DFT results

Sr2MgP2 (strontium magnesium phosphide) in Cmc21; HSEsol; atomic volume: 26 Å³/atom
Ag8SiS6 in Pna21; r2SCAN meta-GGA; Debye sound velocity: 1.61 km/s; maximum sound velocity over all directions: 3.50 km/s; minimum sound velocity over all directions: 1.22 km/s; Zac (polycrystalline): 20.1 MRayl; Cahill minimum thermal conductivity κ_min at room temperature: 0.45 W m⁻¹ K⁻¹; vs expt.: mean speed of sound = 1.487 km/s (polycrystal, 300 K, ultrasonic speeds of sound)
HfZr2C2 in C2/c; the Boltzmann equation for a metal (on r2SCAN's electron-phonon coupling, with PBEsol's spin-orbit correction); electronic mean free path ℓ at room temperature from r²SCAN, with any spin–orbit coupling correction included: 5.9 nm; electron-phonon resistivity ρe-ph at room temperature: 31.01 micro-ohm cm; line resistivity at 8 nm linewidth and 300 K (square cross-section, r2SCAN with any spin-orbit coupling correction): 38.6 micro-ohm cm; electron transport relaxation time τtr at room temperature (Drude model, r2SCAN, incl. any SOC correction): 11.8 fs; maximum-to-minimum directional resistivity ratio from r2SCAN with any spin-orbit coupling correction: 1.91; r2SCAN electron-phonon resistivity at room temperature in the lowest-resistivity direction, including any SOC correction: 25.71 micro-ohm cm
Hg2GeSiP4 in I-4; r2SCAN meta-GGA; κL along a at room temperature (BTE, r2SCAN): 2.70 W m⁻¹ K⁻¹; κ_lat,b (300 K, BTE, r2SCAN): 2.70 W m⁻¹ K⁻¹; c-axis lattice thermal conductivity at room temperature from the Boltzmann transport equation with r2SCAN: 2.39 W m⁻¹ K⁻¹; phonon mean free path at 50% cumulative lattice thermal conductivity at room temperature (BTE, r2SCAN): 85.3 nm; r2SCAN-BTE orientationally averaged lattice thermal conductivity at room temperature in the isotopically pure limit: 2.65 W m⁻¹ K⁻¹; four-phonon contribution to the total scattering rate of heat-carrying phonons at room temperature (BTE, r2SCAN): 26.0 %